Calculated properties

| formula | symmetry | case | experiment | method | remark | result |
|---|---|---|---|---|---|---|
| orthorhombic Ir2V | Cmcm | - | - | GGA-PBEsol | - | electronic density of states near the Fermi level (within about 0.2 eV) 0.947 states/eV per atom |
| PtSn4-type IrSn4 | - | [001] axis strained by +2%, remaining dimensions unchanged | - | r²SCAN | - | average nearest-neighbor distance 2.764 Å; shortest Ir–neighbor distance in the first coordination shell 2.764 Å; d_max from Ir to its first coordination shell 2.789 Å |
| tetragonal GePt2SnSr | P4/nmm | - | - | HSE | doubtful: it includes the strain energy of another functional's geometry | E_f -0.89 eV/atom |
| orthorhombic Al3Bi3In3P2Sb | Pmm2 | - | - | MS2 | doubtful: it includes the strain energy of another functional's geometry | E_f -0.07 eV/atom |
| monoclinic Co3Pd5 | P2/m | - | - | vdW-DF2 | not the ground state | calculated bandgap energy 0.00 eV |
| rhombohedral Ag2Mn2NiO6 | R3 | - | - | r²SCAN | - | CBM effective mass 1.17 m_0 |
| C24H12 | P21/c | at 6 GPa | C24H12 (P21/c): a = 10.085, b = 4.691 Å (single crystal, 295 K, single-crystal X-ray diffraction, on the paper's own axes) | HSE06+D3 | - | unit-cell edge length a 9.378 Å; unit-cell parameter b 4.405 Å; c 14.31 Å; calculated density 1.790 g/cm³; average nearest-neighbor distance 1.187 Å; shortest C–neighbor distance in the first coordination shell 1.072 Å |
| triclinic Sn2Te3 | P1 | - | - | GGA-PBEsol | - | cell volume per atom 30.8 Å³ per atom |
| rhombohedral HNbS2 | R3m | - | - | EV93 | - | calculated smallest direct gap 2.139 eV |
| monoclinic C4H9PO4Te | Pc | - | - | MACE-MPA-0+D3(BJ) (machine-learned potential) | - | E_f -0.54 eV/atom |
| rhombohedral Bi2O6SrTi | R3 | - | - | TPSS | doubtful | CBM effective mass 1.88 m_0 |
| orthorhombic Ag2HgS2Se2Sn | Amm2 | - | - | TM | doubtful: the cells may differ in a second way, such as a distortion that only some of them made, so their differences needn't come from the stated change | total-energy difference E − E(ordered Fmm2) -2.863 meV atom⁻¹ |
| alpha-CF4 | C2/c | - | - | HSE06+D3 | - | average nearest-neighbor distance 1.325 Å; conventional-cell β 119.5 °; shortest F–neighbor distance in the first coordination shell 1.325 Å; d_max from F to its first coordination shell 1.326 Å |
| orthorhombic ordered Cd0.25Hg0.75S | Fmm2 | - | - | GGA-PBEsol | - | cell volume per atom 25.3 Å³ per atom |
| trigonal F6Mn2Sr | P-31m | - | - | PET-OMat-S (machine-learned potential) | - | cell volume per atom 15.9 Å³ per atom |
| SbP3 | R3 | - | - | HSEsol | - | calculated smallest direct gap 1.410 eV; median optical excitation energy 2.941 eV |
| cubic S4SnSr3 | Pm-3m | - | - | GGA-PBEsol | - | calculated density 4.074 g/cm³; average nearest-neighbor distance 2.961 Å; unit-cell edge length a 5.923 Å; average Sr-site bond length (6 nearest neighbors) 2.962 Å |
| W3Nb3Pt2 | Pmm2 | - | - | TM | - | cell volume per atom 16.3 Å³ per atom |
| SiO2 | P6222 | - | SiO2 (amorphous): electron mass 0.5 m_e (film, tunnelling effective mass, thermally grown thin oxide, Fowler-Nordheim tunnelling) | DFT-LDA | - | CBM effective mass 0.53 m_0 |
| monoclinic CdPb3SeTe3 | Cm | 4 GPa | - | GGA-PBEsol | - | cell volume per atom 28.4 Å³ per atom |
| Ti2Fe2Rh2GaAl | P-4m2 | +2.25% shear strain between [100] and [001] | - | HSE | - | calculated smallest direct gap 1.018 eV; E_strain 3.167 meV atom⁻¹; shear stress 3.487 GPa |
| orthorhombic CaO3Zn2 | Immm | - | - | rigid-ion Morse (force field) | - | bulk modulus B_0 140 GPa |
| tetragonal GaNi5Ti4 | P4/mmm | - | - | TPSS | - | electronic density of states near the Fermi level (within about 0.2 eV) 1.214 states/eV per atom |
| Mg2CuAlS4 | I-42m | - | - | MACE-MPA-0 (machine-learned potential) | - | Hill shear modulus 23.54 GPa; Hill-averaged Young's modulus 62.76 GPa; second-order elastic constant C11 79.47 GPa; second-order elastic constant C12 53.14 GPa; second-order elastic constant C13 53.80 GPa; second-order elastic constant C33 84.81 GPa |